First-principles data

## ZrTi2C (P63/mmc, No. 194), (11-20) surface, 4.5 Å film
PW91 results
density of states within about 0.2 eV of the Fermi level: 1.067 states/eV per atom

## Ti8N5 (P-4m2), C substituting for N (site 2 of 4), 1 in 10
r2SCAN meta-GGA results
lattice constant a: 4.195 Å
lattice constant c: 8.630 Å
mean distance from the doped site to its 6 nearest neighbours: 2.112 Å
change in volume per atom: 0.762 %

## FeCoNi (Imm2)
PET-OMat-S (machine-learned potential) results
shear modulus (Hill average): 69.34 GPa
Young's modulus (Hill average): 183.0 GPa
Poisson's ratio (Hill average): 0.320
longitudinal speed of sound in a polycrystal: 5.500 km/s
transverse speed of sound in a polycrystal: 2.830 km/s
elastic Debye temperature: 423.1 K
measured: FeCoNi (alloy, Fm-3m): Poisson's ratio 0.34 (isotropic average from single-crystal sound velocities); FeCoNi (Fm-3m): shear modulus 60 GPa (polycrystal), Young's modulus 162 GPa (polycrystal)

## hcp Y (P63/mmc, No. 194), (10-10) surface, 6.2 Å film
MEAM (force field) results
surface energy: 1.58 J/m2

## CuPt-ordered Ga0.5Al0.5As, (11-20) surface, 8.1 Å film
HSE06 hybrid DFT results
calculated band gap: 1.77 eV

## Fe3MnPtNi (P4mm, No. 99), (110) surface, 7.2 Å film
r2SCAN meta-GGA results
magnetic moment: 2.27 μB/atom

## ZnSiN2 (P21/c, No. 14)
DFT (PBE) results
electron effective mass: 0.32 m_e

## SnC3Si20 (P3m1)
MACE-MPA-0 (machine-learned potential) results
volume: 18.4 Å³/atom

## TaMoCN (P-6m2, No. 187), (11-20) surface, 7.2 Å film
r2SCAN meta-GGA results
work function: 3.67 eV

## Sn2GeSeTe2 (P3m1, No. 156)
DFT (PBE) results
remark: doubtful: it includes the strain energy of another functional's geometry
formation energy: -0.24 eV/atom

## ordered In0.25Ga0.75Se (Cm, No. 8)
r2SCAN+D3(BJ) results
hole mass (harmonic mean over directions): 0.283 m_e

## MnVC2 (P-6m2, No. 187), (11-20) surface, 8.0 Å film
DFT (PBEsol) results
remark: doubtful
mean distance to the nearest neighbour: 1.939 Å
distance between the film's outermost nuclei: 6.677 Å
shortest distance between two atoms: 1.837 Å

## ordered Cd0.25Hg0.75S (P-43m, No. 215)
DFT (PBE) results
volume: 26.1 Å³/atom

## Ga2AlAsSb2 (Imm2, No. 44), (010) surface, 8.5 Å film
revPBE results
ionization potential: 4.51 eV

## Sc3InN4 (P4/mmm), (110) surface, 4.5 Å film
DFT (PBEsol) results
electron affinity: 2.74 eV

## ZrNi4Zn (F-43m, No. 216)
DFT (PBEsol) results
density of states within about 0.4 eV of the Fermi level: 0.684 states/eV per atom

## AlBN2, two-dimensional crystal
HSE06 hybrid DFT results
ionization potential: 6.14 eV

## BiSbRuFeO6 (R3, No. 146)
DFT (PBEsol) results
density of states within about 0.4 eV of the Fermi level: 0.680 states/eV per atom
spin polarisation near the Fermi level: -5.51 %
largest spin moment on one atom: 3.529 μB
energy of mixing from Bi2RuFeO6 and Sb2RuFeO6 in the R3 structure: 7.507 meV/atom

## W3MoS6Se2 (Pm, No. 6), substitutional Br on the S site (Br_S) (site 5 of 6), 1 in 12
PET-OMat-S+D3(BJ) (machine-learned potential) results
substitution energy: 1.10 eV

## HfTa2C3 (P-3m1, No. 164), (10-10) surface, 5.5 Å film
DFT (PBEsol) results
surface energy: 4.12 J/m2

## Ag3O4 (P21/c), (010) surface, 4.6 Å film
PBE+D3(BJ) results
calculated band gap: 0.00 eV

## HfSn2S5Se (P3m1, No. 156), neutral Sn interstitial (Sn_i), 36-atom cell, from the pure elements
PET-OMat-S+D3(BJ) (machine-learned potential) results
formation energy: 0.02 eV

## B1 ZrN, (001) surface, 15.9 Å film
r2SCAN meta-GGA results
remark: doubtful: it includes the strain energy of another functional's geometry
surface energy: 1.53 J/m2

## Au (Fm-3m), (001) surface, 6.1 Å film
DFT (PBEsol) results
work function: 5.28 eV
measured: work function 5.47 eV (fcc, single crystal, (001) face)

## BiGaCS (R3m, No. 160), two-dimensional crystal, 1 layer
PBE+D3(BJ) results
mean distance to the nearest neighbour: 2.140 Å
height between the outermost atoms: 4.072 Å
lattice constant a: 3.591 Å

## Nb2CN (P-6m2), (11-20) surface, 7.4 Å film
DFT (PBEsol) results
work function: 4.03 eV

## LiNbO3-type ZnSnO3 (R3c, No. 161), substitutional Al on the Sn site (Al_Sn), 1 in 8
DFT (PBE) results
remark: doubtful: the moment doesn't fit the electron count, so bands are partly filled on this k-mesh
calculated widest gap near the Fermi level: 1.267 eV
calculated gap between filled and empty levels: 0.000 eV
measured: undoped ZnSnO3 (R3c): band gap 3.4 eV

## Ti8Si7Ge (P2/m), neutral Ti vacancy (site 2 of 4), 32-atom cell
r2SCAN meta-GGA results
density of states within about 0.4 eV of the Fermi level: 0.576 states/eV per atom

## MgCuAl2 (Cmcm), neutral Al vacancy, 32-atom cell, from the pure elements
r2SCAN+D3(BJ) results
remark: doubtful: it includes the strain energy of another functional's geometry
formation energy: 1.92 eV

## Sc3In (Pm-3m), (111) surface, 10.3 Å film
DFT (PBEsol) results
density of states within about 0.2 eV of the Fermi level: 1.791 states/eV per atom

## BeO (P42/mnm), N substituting for O, 6.25% N
DFT (PBEsol) results
lattice constant a: 4.621 Å
lattice constant c: 2.705 Å
mean distance from the doped site to its 4 nearest neighbours: 1.701 Å
change in volume per atom: 0.874 %

## Y2Lu2SO5 (C2, No. 5)
r2SCAN meta-GGA results
formation energy: -3.53 eV/atom